{"formula": "hexagonal IrLu", "sg": "P6_3/mmc", "case": "+2.4% uniaxial strain along [0001]", "xc": "hybrid DFT (HSE06)", "volume [A^3/atom]": 21.5, "observed": "unstrained IrLu (Pm-3m): volume = 18.46 Å³/atom (diffraction)"}
{"formula": "TlInH2S2", "sg": "P-1", "xc": "SOGGA", "remark": "doubtful: it includes the strain energy of another functional's geometry", "energy of mixing ΔE_mix (reference states: InHS and TlHS, both in space group P-1) [meV/atom]": -18.66}
{"formula": "monoclinic ZrBaAsPO8", "sg": "Cm", "case": "-0.8% biaxial strain in the (001) plane", "xc": "DFT (LDA)", "calculated smallest direct gap [eV]": 4.148}
{"formula": "rhombohedral Mg5SSe3Te", "sg": "R3m", "xc": "DFT (LDA)", "effective mass of electrons [m0]": 0.18}
{"formula": "monoclinic In2Te3", "sg": "P2_1/m", "xc": "DFT-PBEsol", "E_f [eV atom⁻¹]": -0.25, "observed": "In2Te3 (F-43m): formation enthalpy = -47 kcal/mol (298 K)"}
{"formula": "SnSi7", "sg": "Pmm2", "xc": "GFN1-xTB (tight binding)", "volume [A^3/atom]": 22.9}
{"formula": "monoclinic NbScSr2O6", "sg": "C2/m", "xc": "DFT-PBEsol", "volume [A^3/atom]": 13.0}
{"formula": "orthorhombic CoIrRuNb", "sg": "Pmmm", "case": "+1.6% biaxial strain in the (001) plane", "xc": "hybrid DFT (HSE06)", "volume [A^3/atom]": 13.8}
{"formula": "Sc2ZnGeN4", "sg": "I-4", "case": "+1.6% biaxial strain in the (110) plane", "xc": "MACE-MPA-0 (machine-learned potential)", "ΔE vs. the undeformed cell [meV/atom]": 4.060, "average of the two in-plane principal stresses (tension taken as positive) [GPa]": 3.138}
{"formula": "SrAgZnSi2", "sg": "I-4m2", "xc": "HSE12s", "volume [A^3/atom]": 19.9}
{"formula": "orthorhombic LiO2Cl", "sg": "Cmcm", "case": "at 2 GPa", "xc": "HSE06+D3", "maximum distance from O to its first-shell neighbors [Å]": 1.541, "relative change in volume ΔV/V0 [%]": -8.005}
{"formula": "tetragonal Ni2PtY3", "sg": "P4/mmm", "xc": "DFT (r2SCAN)", "volume [A^3/atom]": 19.8}